[r2SCAN meta-GGA] orthorhombic intermetallic TcMn6Ir6 (Pmmm, #47): largest atomic moment = 3.58 μB, magnetisation = 0.00 T, size of the spin polarisation at Fermi level = 0.0 %, lead of parallel spins over the best other order = -327 meV per magnetic atom
[r2SCAN+U] orthorhombic Mo2OF4 (Cmmm, #65): largest atomic moment = 1.41 μB, magnetisation = 0.00 T, lead of parallel spins over the best other order = -221 meV per magnetic atom
[r2SCAN meta-GGA] KLaMn4P4 (P4/mmm): largest atomic moment = 3.55 μB, magnetisation = 0.00 T, size of the spin polarisation at Fermi level = 0.0 %, lead of parallel spins over the best other order = -338 meV per magnetic atom
[r2SCAN meta-GGA] monoclinic tantalum cobalt boride (TaCo2B) (P21/c, #14): largest atomic moment = 1.21 μB, magnetisation = 0.00 T, size of the spin polarisation at Fermi level = 0.0 %, lead of parallel spins over the best other order = -28 meV per magnetic atom
[GGA-PBE] tetragonal manganese antimonide (MnSb2) (I4/mcm, #140): largest atomic moment = 3.14 μB, magnetisation = 0.00 T, size of the spin polarisation at Fermi level = 0.0 %, lead of parallel spins over the best other order = -15 meV per magnetic atom; vs measured: MnSb2 (Pnnm): ordered moment = 2.7 μB (for Mn, 4 K, powder neutron diffraction)
[r2SCAN+rVV10] CsVCl3 (Pm-3m): largest atomic moment = 2.49 μB, magnetisation = 0.00 T, lead of parallel spins over the best other order = -57 meV per magnetic atom; vs measured: CsVCl3 (P63/mmc): ordered moment = 1.97 μB (for V, neutron diffraction)
[r2SCAN+U] orthorhombic strontium lanthanum nickel oxide (Sr2La4Ni3O11) (Immm, #71): largest atomic moment = 1.55 μB, magnetisation = 0.00 T, lead of parallel spins over the best other order = -119 meV per magnetic atom
[r2SCAN meta-GGA] Cs2NiO3 (C2/c): largest atomic moment = 1.86 μB, magnetisation = 0.00 T, lead of parallel spins over the best other order = -4.7 meV per magnetic atom